1. Sr2CuO3 (space group Immm), +1% uniaxial strain along [001]: HISS calculated bandgap energy 0.00 eV; vs lab value: unstrained Sr2CuO3 (Immm): optical gap 1.5 eV (roughly, the absorption edge, at an unstated temperature)
2. LuNbO4 (lutetium niobate) (space group P2/c): DFT-r2SCAN (remark: doubtful: two programs disagree under PBEsol) avg. NN distance rNN 1.959 angstrom
3. CaSnO3 (calcium stannate) (space group Cmcm), uniaxial [100] strain of +2%: DFT-PBEsol ε(0) 14.2; vs lab value: unstrained CaSnO3 (perovskite, Pnma): static permittivity 14 (ceramic, 293 K, at 1 MHz)
4. AlP (space group P42/mnm): WC calculated bandgap energy 1.68 eV; vs lab value: AlP (F-43m): band gap 2.45 eV (300 K, indirect)
5. NaRhSe2 (space group P-3m1): PET-OMat-S (machine-learned potential) K0 56 GPa
6. CaRuPtSi2 (space group I-4m2): DFT (LDA) volume per atom 16.3 Å^3/atom
7. AsSeBr (space group P21/m): r2SCAN+D3(BJ)-ATM enthalpy of formation -0.38 eV per atom
8. ilmenite-type lithium niobate, shear strain of +4.5% between the [1-100] and [11-20] directions: DFT-HSE06 calculated smallest valence-to-conduction band gap at the same k-point 5.457 eV, ΔE vs. the undeformed cell 4.036 meV/atom, shear stress 2.544 GPa; vs lab value: unstrained LiNbO3 (R3c): smallest direct gap 4.12 eV (optical absorption)
9. cadmium mercury selenide (Cd2HgSe3) (space group Cc), ε_biax = -0.75% in the (001) plane: DFT-HSE06 calculated bandgap energy 0.94 eV
10. La4AsPBr4 (space group C2/m): HSE06+D3(BJ) electronic density of states near the Fermi level (within about 0.4 eV) 0.256 states/eV per atom
11. ZrTaFe2 intermetallic (space group P4/mmm): RPA@PBEsol (remark: doubtful: it includes the strain energy of another functional's geometry) enthalpy of formation -0.15 eV per atom
12. Ag2SiS3 (space group Cmc21): DFT-PBEsol lowest zone-center optical phonon frequency (negative if imaginary) 30.62 1/cm, average high-frequency dielectric constant 7.496, directionally averaged long-wavelength refractive index 2.738